{"compound": "ZrTiGe₂Te₂", "space_group": "P4mm, no. 99", "method": "PET-MAD-S 1.6 (machine-learned potential)", "arithmetic mean of the Voigt and Reuss shear moduli [GPa]": 47.30, "modulus of elasticity (Hill average) [GPa]": 116.8, "elastic stiffness c11 [GPa]": 148.9, "elastic stiffness c12 [GPa]": 45.80, "elastic stiffness c13 [GPa]": 59.33, "elastic stiffness c33 [GPa]": 72.21}
{"compound": "GdCuS₂", "space_group": "P2₁/c, no. 14", "system": "(100) face, 12.5 Å thick", "method": "GGA-PBEsol", "γ_surf [J/m²]": 1.01}
{"compound": "MgCd₃Se₂Te₂", "space_group": "Cmm2, no. 35", "system": "Cd-site Au (site 1 of 2), sublattice concentration 1/12", "method": "r2SCAN+D3(BJ)", "calculated largest Eg near the Fermi energy [eV]": 0.991, "calculated electronic gap between occupied and empty levels [eV]": 0.000}
{"compound": "GdAlO₃ perovskite", "space_group": "Pnma, no. 62", "system": "(100) face, 5.3 Å thick", "method": "GGA-PBEsol", "magnetic moment [μ_B/atom]": 1.40}
{"compound": "La₂ScAg", "space_group": "P4mm, no. 99", "system": "(110) face, 5.0 Å thick", "method": "HSE06", "DOS near EF (about ±0.2 eV) [states/eV per atom]": 0.863}
{"compound": "Cs₂InCrI₆", "space_group": "Fm3̄m, no. 225", "method": "PBEsol+U", "remark": "not the ground state", "largest local spin magnetic moment μ_spin [μB]": 3.386}
{"compound": "Y₃Co₂Al₉", "space_group": "C2/m, no. 12", "method": "r²SCAN", "DOS near EF (about ±0.4 eV) [states/eV per atom]": 0.390}
{"compound": "Ni", "space_group": "R3̄m, no. 166", "system": "(0001) face, 12.0 Å thick", "method": "r²SCAN", "work function [eV]": 4.87, "experimental value": "Ni (Fm-3m): work function 5.15 eV (clean metal electrode)"}
{"compound": "TaTe₂Br₂", "space_group": "C2/m, no. 12", "system": "(110) face, 11.1 Å thick", "method": "HSE06", "remark": "doubtful: it includes the strain energy of another functional's geometry", "γ_surf [J/m²]": -0.06}
{"compound": "Ba2AuGa3Al4", "space_group": "P-4m2", "system": "neutral Al-on-Ga antisite (4-fold site), 30-atom cell", "method": "HSE06", "DOS near EF (about ±0.4 eV) [states/eV per atom]": 0.294}
{"compound": "Mn3N2", "system": "(101) film, about 11 Å thick, with Cd for the outermost Mn", "method": "r²SCAN", "work function [eV]": 3.77}
{"compound": "Ag₂Zn₂TeO₆", "space_group": "C2/m, no. 12", "method": "HSE06", "volume [Å3/atom]": 14.2}
{"compound": "MgYPt₂", "space_group": "P4/mmm, no. 123", "system": "(110) face, 9.8 Å thick", "method": "TM", "remark": "doubtful: it includes the strain energy of another functional's geometry", "γ_surf [J/m²]": 1.28}
{"compound": "Ba₂Zn₃In₂", "space_group": "C2/m, no. 12", "system": "neutral Zn-site vacancy (6-fold site), simulation box of 28 atoms", "method": "GGA-PBEsol", "average outward displacement of the defect's nearest neighbors [Å]": -0.118, "greatest distance moved by any host atom [Å]": 0.189}
{"compound": "CoRh₃Sb₈", "space_group": "P1, no. 1", "method": "HSE06", "calculated bandgap [eV]": 0.00}
{"compound": "MnS₂", "space_group": "P3̄m1, no. 164", "system": "two-dimensional (2D) nanosheet, 2-layer slab", "method": "LDA", "calculated bandgap [eV]": 0.00, "experimental value": "bulk MnS2 (Pa-3): band gap 2.0 eV (approximate value quoted from Zhou et al.)"}
{"compound": "Cs₂Li₃GaO₄", "space_group": "Ibam, no. 72", "system": "neutral Ga on the Li site (site 1 of 2), simulation box of 40 atoms", "method": "r²SCAN", "average outward displacement of the defect's nearest neighbors [Å]": 0.202, "greatest distance moved by any host atom [Å]": 0.751}
{"compound": "NpH2", "space_group": "Fm-3m", "system": "Zr substituting for Np, 1 in 8", "method": "GGA-PBEsol", "remark": "not the ground state", "cell parameter a [Å]": 5.098, "average bond length at the dopant site (8 nearest neighbors) [Å]": 2.078, "relative change in mean atomic volume [%]": -2.513}
{"compound": "Zr4Al", "space_group": "I4/m", "system": "(001) surface, 4.2 Å film", "method": "TM", "DOS near EF (about ±0.2 eV) [states/eV per atom]": 1.388}
{"compound": "Hg2PCl2", "space_group": "C2/m", "system": "Ag substituting for Hg (next to 1 Cl and 1 P), 1 in 12", "method": "GGA-PBEsol", "M_tot per cell [μB]": 0.999, "largest local spin magnetic moment μ_spin [μB]": 0.258}
{"compound": "Zr₂Co₂Au", "space_group": "P4/mbm, no. 127", "system": "(100) face, 10.3 Å thick", "method": "HSE03", "DOS near EF (about ±0.2 eV) [states/eV per atom]": 0.881}
{"compound": "InGa2Al5N8", "space_group": "Pmm2", "system": "neutral Al vacancy (site 4 of 4), 32-atom cell", "method": "HSE06", "calculated largest Eg near the Fermi energy [eV]": 2.667, "calculated electronic gap between occupied and empty levels [eV]": 0.000}
{"compound": "In₅Ga₃TeSe₇", "space_group": "Pm, no. 6", "system": "neutral Se-site vacancy (site 3 of 7), 32-atom supercell, referenced to the pure elements", "method": "HSE06+D3(BJ)", "remark": "doubtful: it includes the strain energy of another functional's geometry", "formation energy E_f [eV]": 2.85}
{"compound": "RuIr₃", "space_group": "P4/mmm, no. 123", "system": "neutral Ru-site vacancy, 32-atom supercell, Ir-rich conditions", "method": "HSE06", "remark": "doubtful: it includes the strain energy of another functional's geometry", "formation energy E_f [eV]": 2.75}
{"compound": "Mg6ZnAl", "space_group": "C2/m", "method": "r²SCAN", "DOS near EF (about ±0.4 eV) [states/eV per atom]": 0.353}
{"compound": "Ta₈Rh", "space_group": "I4/mmm, no. 139", "method": "LDA", "remark": "doubtful: it includes the strain energy of another functional's geometry", "enthalpy of formation [eV per atom]": -0.14}
{"compound": "RuCoNi", "space_group": "I4mm, no. 107", "method": "MACE-MPA-0 (machine-learned potential)", "elastic stiffness c44 [GPa]": 148.6, "polycrystalline Poisson's ratio ν (Hill average)": 0.274, "longitudinal acoustic velocity (polycrystalline average) [km s⁻¹]": 6.208, "transverse elastic wave velocity in the polycrystal [km s⁻¹]": 3.464, "Debye temperature from elastic constants [K]": 501.3}
{"compound": "Mg₅In₄Al", "space_group": "P4/mmm, no. 123", "system": "(110) face, 9.0 Å thick", "method": "HSE06", "DOS near EF (about ±0.2 eV) [states/eV per atom]": 0.362}
{"compound": "PbSnO3", "space_group": "R-3", "system": "(11-20) surface, 8.2 Å film", "method": "HSE06", "E_vac − E_CBM [eV]": 2.80}
{"compound": "Y₃TaO₇", "space_group": "P1̄, no. 2", "system": "O-site P (site 1 of 7), sublattice concentration 1/28", "method": "r²SCAN", "remark": "doubtful", "calculated largest Eg near the Fermi energy [eV]": 1.598}
{"compound": "LaNbPO", "space_group": "P4/nmm, no. 129", "system": "(100) face, 10.0 Å thick", "method": "MS0", "remark": "doubtful: it includes the strain energy of another functional's geometry", "γ_surf [J/m²]": 1.41}
{"compound": "VO2", "space_group": "Cmcm", "system": "(110) surface, 4.7 Å film", "method": "WC", "remark": "doubtful: it includes the strain energy of another functional's geometry", "γ_surf [J/m²]": 0.58}